DFT results

| crystal | symmetry | functional | result | experimental value |
|---|---|---|---|---|
| MgHf$_{3}$N$_{4}$ | Pm-3m, #221 | DFT-r2SCAN | dω/dP of the highest-frequency phonon 3.4 cm-1/GPa; −∂ln ν/∂ln V for the topmost phonon mode 1.59; minimum mode Grüneisen parameter for frequencies at or above 50 cm-1 1.36; bulk modulus 258 GPa | - |
| alpha-Sn | Fd-3m | DFT-r2SCAN | dω/dP of the highest-frequency phonon 6.4 cm-1/GPa; −∂ln ν/∂ln V for the topmost phonon mode 1.45; minimum mode Grüneisen parameter for frequencies at or above 50 cm-1 1.45; bulk modulus 43 GPa | bulk modulus 43 GPa (diamond cubic (alpha)) |
| Y$_{2}$Be$_{2}$GeO$_{7}$ | P-42$_{1}$m, #113 | DFT-r2SCAN | dω/dP of the highest-frequency phonon 8.5 cm-1/GPa; −∂ln ν/∂ln V for the topmost phonon mode 1.44; minimum mode Grüneisen parameter for frequencies at or above 50 cm-1 0.61; bulk modulus 165 GPa | - |
| Y6Pt13Al4 | Im-3m | DFT-r2SCAN | dω/dP of the highest-frequency phonon 4.0 cm-1/GPa; −∂ln ν/∂ln V for the topmost phonon mode 1.76; minimum mode Grüneisen parameter for frequencies at or above 50 cm-1 0.8; bulk modulus 157 GPa | - |
| Ca3Sc2Si3O12 | Ia-3d | DFT-r2SCAN | dω/dP of the highest-frequency phonon 4.8 cm-1/GPa; −∂ln ν/∂ln V for the topmost phonon mode 0.70; minimum mode Grüneisen parameter for frequencies at or above 50 cm-1 0.38; bulk modulus 144 GPa | - |
| PdTiF6 | R-3 | DFT-r2SCAN | dω/dP of the highest-frequency phonon -1.5 cm-1/GPa; −∂ln ν/∂ln V for the topmost phonon mode -0.04; minimum mode Grüneisen parameter for frequencies at or above 50 cm-1 -0.2; bulk modulus 18 GPa | - |
| Fe$_{4}$GaAl$_{5}$ | Pmmm, #47 | DFT-r2SCAN | dω/dP of the highest-frequency phonon 5.6 cm-1/GPa; −∂ln ν/∂ln V for the topmost phonon mode 1.52; minimum mode Grüneisen parameter for frequencies at or above 50 cm-1 0.93; bulk modulus 109 GPa | - |
| Mg(H$_{2}$PO$_{4}$)$_{2}$·2H$_{2}$O | P2$_{1}$/c, #14 | r²SCAN+rVV10 | dω/dP of the highest-frequency phonon -29.4 cm-1/GPa; −∂ln ν/∂ln V for the topmost phonon mode -0.41; minimum mode Grüneisen parameter for frequencies at or above 50 cm-1 -1.16; bulk modulus 48 GPa | - |
| MoF$_{3}$ | R-3c, #167 | r²SCAN+U | dω/dP of the highest-frequency phonon -2.3 cm-1/GPa; −∂ln ν/∂ln V for the topmost phonon mode -0.08; minimum mode Grüneisen parameter for frequencies at or above 50 cm-1 -0.25; bulk modulus 22 GPa | - |
| AlVO$_{4}$ | P-1, #2 | DFT-r2SCAN | dω/dP of the highest-frequency phonon 5.1 cm-1/GPa; −∂ln ν/∂ln V for the topmost phonon mode 0.58; minimum mode Grüneisen parameter for frequencies at or above 50 cm-1 -1.6; bulk modulus 119 GPa | - |
| BaAgP | P6$_{3}$/mmc, #194 | r²SCAN+rVV10 | dω/dP of the highest-frequency phonon 8.8 cm-1/GPa; −∂ln ν/∂ln V for the topmost phonon mode 2.23; minimum mode Grüneisen parameter for frequencies at or above 50 cm-1 0.3; bulk modulus 58 GPa | - |
| GdFe4B | P6/mmm | DFT-r2SCAN | dω/dP of the highest-frequency phonon 6.3 cm-1/GPa; −∂ln ν/∂ln V for the topmost phonon mode 1.53; minimum mode Grüneisen parameter for frequencies at or above 50 cm-1 0.34; bulk modulus 146 GPa | - |
| Sr$_{4}$Mn$_{3}$O$_{10}$ | Cmce, #64 | r²SCAN+U | dω/dP of the highest-frequency phonon 9.6 cm-1/GPa; −∂ln ν/∂ln V for the topmost phonon mode 1.31; minimum mode Grüneisen parameter for frequencies at or above 50 cm-1 0.4; bulk modulus 115 GPa | - |
| MgIn2SnO6 | R3 | DFT-r2SCAN | dω/dP of the highest-frequency phonon 5.4 cm-1/GPa; −∂ln ν/∂ln V for the topmost phonon mode 1.38; minimum mode Grüneisen parameter for frequencies at or above 50 cm-1 0.67; bulk modulus 161 GPa | - |
| 2H-WS$_{2}$ | - | r²SCAN+rVV10 | dω/dP of the highest-frequency phonon 3.5 cm-1/GPa; −∂ln ν/∂ln V for the topmost phonon mode 0.33; minimum mode Grüneisen parameter for frequencies at or above 50 cm-1 0.15; bulk modulus 41 GPa | bulk modulus 61 GPa |
| DyNiP | P6$_{3}$/mmc, #194 | DFT-r2SCAN | dω/dP of the highest-frequency phonon 4.5 cm-1/GPa; −∂ln ν/∂ln V for the topmost phonon mode 1.68; minimum mode Grüneisen parameter for frequencies at or above 50 cm-1 0.0; bulk modulus 131 GPa | - |
| BiCu$_{6}$O$_{8}$ | Fm-3m, #225 | DFT-r2SCAN | dω/dP of the highest-frequency phonon 6.5 cm-1/GPa; −∂ln ν/∂ln V for the topmost phonon mode 1.72; minimum mode Grüneisen parameter for frequencies at or above 50 cm-1 -1.0; bulk modulus 139 GPa | - |
| Zn$_{2}$In$_{2}$S$_{5}$ | P6$_{3}$mc, #186 | r²SCAN+rVV10 | dω/dP of the highest-frequency phonon 5.3 cm-1/GPa; −∂ln ν/∂ln V for the topmost phonon mode 0.82; minimum mode Grüneisen parameter for frequencies at or above 50 cm-1 0.1; bulk modulus 63 GPa | - |
| BaCo$_{2}$Ge$_{2}$ | I4/mmm, #139 | DFT-r2SCAN | dω/dP of the highest-frequency phonon 5.3 cm-1/GPa; −∂ln ν/∂ln V for the topmost phonon mode 1.10; minimum mode Grüneisen parameter for frequencies at or above 50 cm-1 0.84; bulk modulus 57 GPa | - |
| YGaTe3 | Ama2 | r²SCAN+rVV10 | dω/dP of the highest-frequency phonon 4.2 cm-1/GPa; −∂ln ν/∂ln V for the topmost phonon mode 0.31; minimum mode Grüneisen parameter for frequencies at or above 50 cm-1 -0.4; bulk modulus 17 GPa | - |
| YbMoO4Cl | P-1 | DFT-r2SCAN | dω/dP of the highest-frequency phonon 6.0 cm-1/GPa; −∂ln ν/∂ln V for the topmost phonon mode 0.40; minimum mode Grüneisen parameter for frequencies at or above 50 cm-1 -1.9; bulk modulus 63 GPa | - |
| MnFe$_{3}$Si$_{8}$ | P4/mmm, #123 | DFT-r2SCAN | dω/dP of the highest-frequency phonon 4.0 cm-1/GPa; −∂ln ν/∂ln V for the topmost phonon mode 1.39; minimum mode Grüneisen parameter for frequencies at or above 50 cm-1 -0.5; bulk modulus 191 GPa | - |
| In$_{4}$AsP$_{3}$ | P-43m, #215 | r²SCAN+rVV10 | dω/dP of the highest-frequency phonon 6.4 cm-1/GPa; −∂ln ν/∂ln V for the topmost phonon mode 1.36; minimum mode Grüneisen parameter for frequencies at or above 50 cm-1 -1.8; bulk modulus 68 GPa | - |
| SrO$_{2}$ | Pnma, #62 | DFT-r2SCAN | dω/dP of the highest-frequency phonon 7.4 cm-1/GPa; −∂ln ν/∂ln V for the topmost phonon mode 0.59; bulk modulus 70 GPa | - |